HfPtS₄ (P2/m); PBE+D3(BJ) (remark: without LO-TO splitting); highest zone-center phonon frequency 345 cm-1
BiLiO₃ (R3̄c); SevenNet-l3i5 (machine-learned potential) (remark: without LO-TO splitting); highest zone-center phonon frequency 603 cm-1
4H-CSi, (0001) biaxial strain, ε = -1.2%; EDIP (force field) (remark: without LO-TO splitting); highest zone-center phonon frequency 1110 cm-1; vs experiment: unstrained CSi (3-layer polytype, F-43m): highest zone-centre phonon = 795 cm⁻¹ (Raman)
CNa₆Se (R3̄m); PET-OMat-S (machine-learned potential) (remark: without LO-TO splitting); highest zone-center phonon frequency 397 cm-1
vacancy-ordered double perovskite K2PtBr6 (Fm-3m), +1.5% biaxial strain in the (001) plane; LDA (remark: without LO-TO splitting); highest zone-center phonon frequency 248 cm-1; vs experiment: unstrained K2PtBr6 (cubic, Fm-3m): highest zone-centre phonon = 251 cm⁻¹ (powder, infrared and INS)
rhombohedral GeTe, (0001) biaxial strain, ε = +2%; PBE (remark: without LO-TO splitting); highest zone-center phonon frequency 131 cm-1; vs experiment: unstrained GeTe (rhombohedral, R3m): highest zone-centre phonon = 122 cm⁻¹ (A1 mode, Raman)
Sn3Sb4 (P63/m); PET-MAD-S 1.6 (machine-learned potential) (remark: without LO-TO splitting); highest zone-center phonon frequency 179 cm-1
tetragonal SrHfO3 (I4/mcm); PBE (remark: without LO-TO splitting); highest zone-center phonon frequency 803 cm-1